According to PBE, In5SbAs4 (Cm) has an average distance from the Sb site to its 4 nearest neighbors of 2.834 angstrom.
According to PBEsol, Bi2ScAlO6 (P4/mmm) has an effective mass of electrons of 0.16 m₀.
At the LAK level, orthorhombic LiFePO4 (Fdd2) (NM calculation) (remark: doubtful: it includes the strain energy of another functional's geometry) shows a relative energy vs. the run started from ferromagnetic order of 2275 meV per Fe atom.
At the PBEsol level, orthorhombic HgGa2As2 (Cmmm) (remark: doubtful: it includes the strain energy of another functional's geometry) shows a formation energy of 0.07 eV per atom.
At the PBE level, HfTiSi4 (Amm2) (-1% biaxial strain in the (010) plane) shows a d_max from Si to its first coordination shell of 2.797 angstrom and a strain along the (010) plane normal of 0.728 %.
At the LDA level, tetragonal ordered W0.75Mo0.25O3 (P4/mmm) ((110) plane strained biaxially by +2%) (remark: doubtful: the gap is so narrow that the bands may be crossed or inverted) shows a calculated E_g of 0.14 eV.
At the PBE level, tetragonal SrN2 (I4/mmm) shows an atomic volume of 15.6 Å³/atom.
According to PW91, trigonal RuPdNiSi6 (P3m1) has a mean density of states in a window of roughly ±0.2 eV centred on E_F of 0.277 states/eV per atom.
At the PBEsol level, rhombohedral InAlO3 (R-3c) (lattice fixed to that of YAlO3) shows a lowest zone-center optical phonon frequency (negative if imaginary) of -126.5 cm⁻¹, a mean clamped-ion dielectric constant of 4.619 and a n_∞ (orientational average) of 2.149.
At the PBE level, rhombohedral Li7Au2N3 (R-3m) shows a ρ of 5.684 g/cm³, a mean nearest-neighbor separation of 2.048 angstrom, a lattice parameter a of 6.377 angstrom, a lattice parameter c of 12.06 angstrom and an average distance from the Au site to its 2 nearest neighbors of 2.068 angstrom.
According to r²SCAN, HfSnSi2O8 (Pm) (+2% biaxial strain in the (001) plane) has an effective mass of electrons of 0.45 m₀.
According to SevenNet-0 (machine-learned potential), orthorhombic Nb2SeC (Imm2) (remark: doubtful: it relaxed to a cell whose proportions differ from the given one's by over 8%) has an atomic volume of 15.2 Å³/atom.
According to PBEsol, trigonal AlScO3 (P3m1) has an effective mass of electrons of 0.45 m₀.
At the PBEsol level, trigonal Hf2Ti2AlN3 (P-3m1) (under 8 GPa pressure) shows a volume change of -3.519 %.
According to PBE, cubic MnNi2O4 (Fd-3m) (remark: not the ground state) has a max. atomic spin moment m_s of 3.464 Bohr magnetons.
According to PET-MAD-S 1.6 (machine-learned potential), GeSi7 (P3m1) has a lowest zone-center optical phonon frequency (negative if imaginary) of 79.85 cm⁻¹.
According to r²SCAN, LaNi2Si2 (I4/mmm) has a ρ of 6.382 g/cm³, a mean nearest-neighbor separation of 2.499 angstrom, a lattice parameter a of 4.095 angstrom, a lattice parameter c of 9.698 angstrom and an average distance from the Si site to its 4 nearest neighbors of 2.331 angstrom. As measured, it has a = 4.111, c = 9.69 Å (BaAl4 type).
At the PBE level, wurtzite AlSb (P63mc) (+1.6% biaxial strain in the (0001) plane) shows a strain energy of 4.985 meV per atom and an average in-plane normal stress (+ tensile, − compressive) of 1.739 GPa.
At the MEAM (force field) level, tetragonal MnCo3 (P4/mmm) (remark: without LO-TO splitting) shows a highest optical phonon frequency at Γ of 248 cm⁻¹.
At the HSE06@PBE level, an isolated sheet of CaH4ZnO4 (biaxial in-plane strain ε = +0.5%) shows a calculated E_g of 4.68 eV.
According to PET-OMat-S (machine-learned potential), rhombohedral MoNiGe4 (R-3m) has a B_0 of 114 GPa.
According to SCAN, In2GaAlP4 (P-4m2) has an atomic volume of 22.7 Å³/atom.
At the MACE-MPA-0 (machine-learned potential) level, tetragonal ordered InSb0.5As0.5 (P-4m2) shows a lowest zone-center optical phonon frequency (negative if imaginary) of 40.17 cm⁻¹.
According to PET-MAD-S 1.6 (machine-learned potential), tetragonal Ta3WMo4N4 (P4mm) (remark: without LO-TO splitting) has a highest optical phonon frequency at Γ of 636 cm⁻¹.
At the PBE level, β-MoGe2 (I4/mmm) ((001) plane strained biaxially by +0.5%) shows a mean density of states in a window of roughly ±0.2 eV centred on E_F of 0.246 states/eV per atom, a Fermi velocity averaged over the Fermi surface of 3.814 10⁵ m/s, a strain energy of 0.782 meV per atom and an average in-plane normal stress (+ tensile, − compressive) of 1.805 GPa.
According to r2SCAN+D3(BJ), orthorhombic In3PAs2 (Imm2) has a calculated direct band gap of 0.557 eV. Experimentally, In3PAs2 (alloy, F-43m) has a band gap of 0.7 eV (0 K, transmission edge and photoluminescence).
At the PET-MAD-S 1.6 (machine-learned potential) level, trigonal PbHgTe2 (P3m1) shows a formation energy of -0.25 eV per atom.
At the PBE level, rhombohedral CoCu5Sn6 (R-3) ((0001) plane strained biaxially by -3%) shows a strain along the (0001) plane normal of 2.656 %.
According to PBE, monoclinic Ga6AlN7 (C2/m) has a formation energy of -0.13 eV per atom.
At the LDA level, trigonal HfSSe (P3m1) (uniaxial [1-100] strain of +1.5%) shows a calculated E_g of 0.31 eV.
According to LDA, triclinic MgCdHg3ZnTe6 (P1) (uniaxial [010] strain of +2.4%) has an atomic volume of 32.4 Å³/atom.
At the PBE level, ZrHfS4 (P-4m2) shows an atomic volume of 20.6 Å³/atom.